DFT results

According to DFT-r2SCAN, monoclinic Fe6GeB2 (C2/m, No. 12) has a volume of 10.3 Å³ per atom.

At the DFT-r2SCAN level, W6Fe7 (R-3m) shows a volume of 13.2 Å³ per atom.

According to DFT-r2SCAN, Ti3Ta2C4 (C2/m) has a volume of 11.6 Å³ per atom.

According to DFT-PBEsol, magnesiochromite (MgCr2O4) has a volume of 10.2 Å³ per atom. In the lab, MgCr2O4 (Fd-3m) shows a volume of 10.33 Å³/atom (diffraction).

According to r2SCAN+rVV10, pyrite-type ZnSe2 has a volume of 20.6 Å³ per atom.

At the DFT-r2SCAN level, Na2H4Te2O7 (P-1) shows a volume of 13.0 Å³ per atom.

According to r2SCAN+U, monoclinic Cs2Ni3F8 (C2/m, No. 12) has a volume of 17.1 Å³ per atom.

According to r2SCAN+rVV10, MgGaAlTe4 (I-4) has a volume of 32.0 Å³ per atom.

At the DFT-r2SCAN level, tetragonal Rb2CoF4 (I4/mmm, No. 139) shows a volume of 16.7 Å³ per atom.

At the DFT-r2SCAN level, O3-NaTiO2 (R-3m) shows a volume of 10.6 Å³ per atom.

At the DFT-r2SCAN level, tetragonal MgZr2Ag (P4mm, No. 99) shows a volume of 21.2 Å³ per atom.

According to DFT-r2SCAN, LuPdGa (P-62m) has a volume of 18.6 Å³ per atom.

At the rev-vdW-DF2 level, tetragonal GeTe2 (I-42d, No. 122) shows a volume of 32.9 Å³ per atom.

According to DFT-r2SCAN, DyFe4Si2 (Pnnm) has a volume of 14.2 Å³ per atom.

According to r2SCAN+U, rhombohedral La3MoO6 (R-3, No. 148) has a volume of 16.5 Å³ per atom.

At the r2SCAN+U level, Fe4O5 (Cmcm) shows a volume of 10.0 Å³ per atom. When it is measured, the volume is 9.94 Å³/atom (diffraction).

According to r2SCAN+rVV10, sulvanite Cu3NbTe4 (P-43m) has a volume of 25.8 Å³ per atom.

At the DFT-r2SCAN level, PbGa4O7 (Pmn21) shows a volume of 14.5 Å³ per atom.

At the r2SCAN+rVV10 level, SrMg2P2 (P-3m1) shows a volume of 23.0 Å³ per atom.

According to r2SCAN+U, MgV3O7 (Pnma) has a volume of 12.0 Å³ per atom.

At the r2SCAN+rVV10 level, Bi2O2S (I4/mmm) shows a volume of 17.5 Å³ per atom.

At the DFT-r2SCAN level, monoclinic AgSbO3 (C2/m, No. 12) shows a volume of 14.1 Å³ per atom. When AgSbO3 (Fd-3m) is measured, the volume is 13.44 Å³/atom (298 K, diffraction).

According to DFT-r2SCAN, trigonal SrCa2(CO3)3 (P31c, No. 159) has a volume of 13.0 Å³ per atom.

At the r2SCAN+rVV10 level, BaZn(CO3)2 (R3) shows a volume of 12.1 Å³ per atom.

At the rev-vdW-DF2 level, rhombohedral Pt3Se4 (R-3m, No. 166) shows a volume of 20.1 Å³ per atom.

At the DFT-r2SCAN level, tetragonal CeScSb (I4/mmm, No. 139) shows a volume of 28.3 Å³ per atom.

According to DFT-HSE06, cubic Sm2Zr2O7 (Fd-3m, No. 227) has a volume of 13.5 Å³ per atom.

According to r2SCAN+U+rVV10, Gd3CuO6 (R-3) has a volume of 13.8 Å³ per atom.

At the DFT-r2SCAN level, ZnBeGe2N4 (I-42m) shows a volume of 10.2 Å³ per atom.

At the DFT-r2SCAN level, KLiCdO2 (C2/m) shows a volume of 14.6 Å³ per atom.

At the DFT-r2SCAN level, tetragonal BeAl2SiN4 (I-42m, No. 121) shows a volume of 9.4 Å³ per atom.

At the DFT-r2SCAN level, PbPr2Ge2S8 (Cc) shows a volume of 24.9 Å³ per atom.